Calculated properties

Q: What does r²SCAN give for Ba2AuIn3 (Cm, #8)?
A: The G is 17 GPa and the Young's modulus E is 44 GPa.

Q: What does PBEsol give for Lu6Ni2Sn (Immm, #71)?
A: The G is 33 GPa and the Young's modulus E is 87 GPa.

Q: What does r²SCAN give for BaLu2Te4 (Pnma, #62)?
A: The G is 25 GPa and the Young's modulus E is 62.2 GPa.

Task: estimate the r²SCAN result for LaCr4Al8 (I4/mmm).
Answer: G 82 GPa and Young's modulus E 190 GPa

Q: What does r²SCAN give for cubic Mn2RuGa?
A: The G is 69 GPa and the Young's modulus E is 178 GPa.

Task: estimate the r²SCAN result for BiMg2FeO6 (R3, #146).
Answer: G 83 GPa and Young's modulus E 212 GPa

Q: What does r²SCAN give for WFe2 Laves phase?
A: The G is 120 GPa and the Young's modulus E is 307 GPa.

Task: estimate the r²SCAN result for SnGeS4 (I-4, #82).
Answer: G 12 GPa and Young's modulus E 29 GPa

Q: What does r²SCAN give for Ta2Fe3Ge (P63/mmc, #194)?
A: The G is 104 GPa and the Young's modulus E is 265 GPa.

Q: What does r²SCAN give for C40 tantalum disilicide?
A: The G is 157 GPa and the Young's modulus E is 371 GPa.
Experiment gives it a shear modulus of 151 GPa (295 K, resonant ultrasound spectroscopy) and a Young's modulus of 359 GPa (295 K, resonant ultrasound spectroscopy).

Task: estimate the r²SCAN result for NdFe4Al8 (I4/mmm, #139).
Answer: G 84 GPa and Young's modulus E 201 GPa

Task: estimate the r²SCAN result for Ba3In2O5Cl2 (I4/mmm, #139).
Answer: G 36 GPa and Young's modulus E 93 GPa